At the HSE level, hexagonal AgClCs₂Te (space group P6₃/mmc, #194) shows a theoretical band gap of 1.70 eV.
In the lab, EuPt2 (Fd-3m) shows a volume of 19.25 Å³/atom (diffraction). According to r²SCAN, C15 EuPt₂ has a volume of 19.4 Å3/atom.
At the r²SCAN level, orthorhombic CrCsF₆Ni (space group Imma, #74) shows a volume of 15.1 Å3/atom.
At the r²SCAN level, cubic B₂BiNaO₆ (space group Pa3̄, #205) shows a ΔE_f of -1.84 eV atom⁻¹.
When MgO (Fm-3m) is measured, the formation enthalpy is -3.118 eV/atom (298 K, Kubaschewski thermochemical tables). At the r²SCAN level, wurtzite magnesium oxide (space group P6₃mc, #186) shows a ΔE_f of -2.86 eV atom⁻¹.
According to HSE, RaBaHf2O6 (space group Fm-3m) has a theoretical direct band gap of 5.19 eV.
At the r²SCAN level, monoclinic AgCs₂F₅ (space group C2/m, #12) shows a net spin moment of 0.00 Bohr magnetons per atom.
At the r²SCAN level, rhombohedral Cu₂Mg₂S₃ (space group R3̄m, #166) shows a volume of 16.0 Å3/atom.